{"compound": "Zn2MnO4", "space_group": "Pbam", "system": "(010) surface", "method": "r2SCAN", "γ_surf [J/m2]": 0.9}
{"compound": "IrNb9S20", "space_group": "P-1", "system": "scheme: MBD-FI, parts: layers", "method": "HSE06+MBD-FI (on r²SCAN+rVV10's structures)", "HSE06+MBD-FI exfoliation energy [meV/Å^2]": 19.3}
{"compound": "Fe2Al3", "space_group": "I4/mmm", "system": "(001) surface", "method": "r2SCAN", "electron work function [eV]": 3.3}
{"compound": "Y2GaCrO6", "space_group": "P21/c", "method": "r2SCAN", "magnetic moment [μB/atom]": 0.3}
{"compound": "CuHg2InSe4", "space_group": "Cm", "method": "HSE06", "computed smallest direct gap [eV]": 0.24, "computed electronic band gap Eg with SOC included [eV]": 0.19}
{"compound": "(NH4)2NaAlF6", "space_group": "Fm-3m", "expt.": "volume = 8.07 Å³/atom (295 K, diffraction)", "method": "r2SCAN", "V/N [Å³/atom]": 8}
{"compound": "LaFe2Al2B", "space_group": "P4/mmm", "method": "r2SCAN", "bulk modulus B [GPa]": 98}
{"compound": "Cs2AgNbTe4 (0 1 3)", "space_group": "Fddd", "method": "r²SCAN+rVV10", "γ_surf [J/m2]": 0.2}
{"compound": "Ti4MoCo", "space_group": "Cmmm", "method": "PBEsol", "crystal density [g/cm^3]": 6.51, "E_hull (compound itself excluded from the hull) [meV per atom]": 33, "DOS at EF [per eV per atom]": 1.46}
{"compound": "Zr5Hg3", "space_group": "I4/mcm", "system": "(101) surface, slab: large", "method": "RPBE", "DFT-RPBE adsorption energy E_ads of H [eV]": -1.02}
{"compound": "Hf2Ta2Al3", "space_group": "P6/mmm", "system": "(11-23) surface", "method": "r2SCAN", "γ_surf [J/m2]": 2.4}
{"compound": "NiTe7Se8O32", "space_group": "P1", "method": "r2SCAN", "formation energy per atom [eV atom⁻¹]": -0.9}
{"compound": "Mn2Pt6B (2 1 1)", "space_group": "Fm-3m", "method": "r2SCAN", "electron work function [eV]": 5.1}
{"compound": "ordered ZnTe0.875Se0.125", "space_group": "P-42m", "method": "HSE06", "HSE06 hole complexity factor": 1.6, "smallest principal hole effective mass (HSE06) [mₑ]": 0.48, "HSE06 hole effective mass along the heaviest direction [mₑ]": 0.48, "HSE06 minimum direct VB1–VB2 splitting near the VBM [eV]": 0.01, "assured hole Fermi surface complexity factor (HSE06)": 1.6, "assured DOS mass md* for holes from HSE06 [mₑ]": 0.67}
{"compound": "ordered Mg0.2Zn0.8Te", "space_group": "I-4", "method": "HSE06", "computed smallest direct gap [eV]": 2.50}
{"compound": "YFeGe2O7", "space_group": "C2/m", "method": "r²SCAN+U", "crystal density [g/cm^3]": 4.90, "E_hull (compound itself excluded from the hull) [meV per atom]": 24}